| crystal | symmetry | system | functional | remark | result | observed |
|---|---|---|---|---|---|---|
| InKTe2 | I4/mcm, No. 140 | - | r2SCAN+rVV10 | - | mean electron mass 0.27 electron masses | - |
| Ti2ZrB6 | R-3m, No. 166 | - | PBE | - | shear modulus (Hill average) 241.5 GPa; Young's modulus (Hill average) 545.2 GPa; highest zone-centre vibration of the computed cell 866.8 cm⁻¹; energy of mixing from TiB2 and ZrB2 in the P6/mmm structure 41.60 meV/atom; Poisson's ratio (Hill average) 0.129; longitudinal speed of sound in a polycrystal 10.59 km/s | - |
| In2Cd | Fm-3m, No. 225 | - | LDA | - | bulk modulus 49 GPa | - |
| AlTi2N | P6_3/mmc, No. 194 | - | r2SCAN | - | energy of formation -1.3 eV per atom | - |
| rocksalt SrO | Fm-3m, No. 225 | -1% biaxial strain in the (001) plane | HSE06@PBE | - | theoretical band gap 5.0 eV | unstrained SrO (Fm-3m): band gap = 6.0 eV |
| PdB | Pnma, No. 62 | - | PBEsol | without LO-TO splitting | top optical phonon 763 cm⁻¹ | - |
| WSeTe | R3m, No. 160 | - | PBE+D3(BJ) | - | density 9.791 g/cm³; mean distance to the nearest neighbour 2.605 Å; lattice constant a 3.395 Å; lattice constant c 19.90 Å; mean distance from the W site to its 6 nearest neighbours 2.633 Å | - |
| AlNiRhTi | P4mm, No. 99 | - | MACE-MPA-0 (machine-learned potential) | - | bulk modulus 180 GPa | - |
| rocksalt BaSe | Fm-3m, No. 225 | - | HSE06 | - | theoretical smallest direct gap 3.020 eV | smallest direct gap = 3.66 eV (NaCl type, single crystal, 2 K, direct gap at X point) |
| rock-salt ScS | Fm-3m | - | PET-OMAD-S (machine-learned potential) | - | volume 17 Å³ per atom | volume = 17.23 Å³/atom (diffraction) |
| HfNbC2 | P-3m1 | - | PBEsol | - | density of states within about 0.2 eV of the Fermi level 0.335 states/eV per atom; mean Fermi velocity 5.262 10⁵ m/s; shear modulus (Hill average) 156.5 GPa; Young's modulus (Hill average) 389.9 GPa; elastic constant C11 474.6 GPa; elastic constant C12 134.4 GPa | - |
| HfSiC2 | R3m, No. 160 | - | HSE06@PBE | - | theoretical band gap 2.1 eV | - |